First-principles data

Zr3TiN4 (Pmmm, #47), +0.8% (010) biaxial strain by LDA => calculated electronic band gap 0.00 eV
Rb2Pd3Se4 (Fddd, #70), [010] axis strained uniaxially by +1% by PBEsol => calculated electronic band gap 0.86 eV
SnSi4C5 (R3m, #160) by HSE06 => calculated electronic band gap 1.60 eV
Cd2Pb3Se2Te3 (Cm, #8) by B3LYP => calculated electronic band gap 1.92 eV
MnRhNiSi (F-43m, #216) by r2SCAN => calculated electronic band gap 0.00 eV
cubic SrF2 by HSE06@PBE => calculated electronic band gap 8.83 eV
Mo2Se3Te (P3m1), +2.4% uniaxial strain along [11-20] by LDA => calculated electronic band gap 0.49 eV [experiment: Mo2Se3Te (alloy, P63/mmc): optical gap = 1.42 eV (1 layer, photoluminescence peak)]
WMo3Te8 (P-6m2, #187) by HSE06@PBE => calculated electronic band gap 1.09 eV